Simulation summary

Compound	Symmetry	Case	Functional	Remark	Result	experiment
Pt2 Ru1	Immm	-	DFT (PBE)	-	calculated band-gap energy 0.00 eV	-
Al3 Ga2 N6 Y1	P3m1	-	DFT (PBE)	-	calculated minimum direct energy gap 2.222 eV	-
Al3Ga2P3As2	R3m	-	DFT (PBEsol)	-	hole conductivity effective mass (directional harmonic mean) 0.230 m₀	-
defect chalcopyrite zinc indium selenide	-	biaxial ε_∥ = +2%, (001) plane	PET-OMAD-S (machine-learned potential)	-	energy relative to the unstrained structure 2.935 meV/atom; average in-plane stress (tensile positive) 0.867 GPa	-
ordered Sn0.25Si0.75	R3m	-	GFN1-xTB (tight binding)	-	volume 24.4 Å³ per atom	-
O6 Pb2 Sn1 Zr1	P4/mmm	-	DFT (PBE)	-	calculated band-gap energy 2.36 eV	-
Ge9Sn2Si	Cm	+1.5% uniaxial strain along [001]	PBE+D3(BJ)	-	calculated band-gap energy 0.00 eV	-
Ga1 In2 P3	I-4m2	-	DFT (PBEsol)	-	volume 23.5 Å³ per atom	-
rock-salt rubidium hydride	Fm-3m	-	DFT (PBE)	-	hole conductivity effective mass (directional harmonic mean) 0.871 m₀	-
Hf1 S2 Se2 Zr1	-	2D sheet, under an in-plane biaxial strain of -1%	HSE03	-	valence band maximum below the vacuum level 6.12 eV	-
Si2AsP	-	sheet	HSE06@PBE	doubtful	valence band maximum below the vacuum level 6.01 eV	-
Re1 S2 Se2 Ti1	P-6m2	biaxially strained by -2.25% in the (0001) plane, cell otherwise fixed	LAK	-	DOS within ~0.2 eV of E_F 0.473 states/eV per atom; DOS spin polarization near E_F 95.21 %	-
A15 Ta3Si	-	-	DFT (PBEsol)	-	ρ 14.53 g/cm^3; mean nearest-neighbor separation 2.611 Å; unit cell dimension a 5.072 Å; mean distance between the tantalum site and the 14 closest atoms 2.947 Å	Ta3Si (PTi3 type, P42/n): density 14.11 g/cm³
tetragonal lead titanium oxide	P4mm	biaxially strained by +1.6% in the (110) plane, cell otherwise fixed	PBE0	-	calculated minimum direct energy gap 4.518 eV	-
Mo2 W1	P-3m1	biaxial ε_∥ = +2.4%, (0001) plane	DFT (r2SCAN)	-	frequency of the lowest Γ-point optical mode (negative values denote imaginary frequencies) 166.8 cm-1	-
Ba1 Ca1 O6 Zr2	I-42m	-	MS2	-	calculated band-gap energy 4.03 eV	-
Br1 Cs1 H1 Tl1	P4mm	-	DFT-LDA	-	heat of formation -0.74 eV per atom	-
TiNbC2	P4/mmm	-	SCAN	-	DOS within ~0.2 eV of E_F 0.304 states/eV per atom; Fermi velocity averaged over the Fermi surface 6.626 10⁵ m/s	-
PbS	-	sheet	DFT (PBE)	-	electron effective mass 0.16 m₀	-
tungsten dinitride	P6_3/mmc	[0001] axis strained uniaxially by +1.2%	PET-OMat-S (machine-learned potential)	-	volume 9.8 Å³ per atom	unstrained WN2 (R-3m): volume 13.18 Å³/atom (diffraction)
Mo1 Na2 O6 Ti1	R3	-	LAK	doubtful: it includes the strain energy of another functional's geometry	heat of formation -2.60 eV per atom	-
Pb1 S1 Se1 Sn1	Pmm2	biaxial ε_∥ = -2.25%, (001) plane	PET-OMat-S (machine-learned potential)	-	volume 27.6 Å³ per atom	-
BaS2	C2/c	-	HSE06@PBE	-	calculated minimum direct energy gap 2.608 eV	-
Mg1 O3 Zn2	Imm2	at 15 GPa	HSE06@PBE	-	calculated band-gap energy 3.57 eV	Mg1 O3 Zn2 (alloy, P63mc): band gap 3.99 eV (film, optical transmission)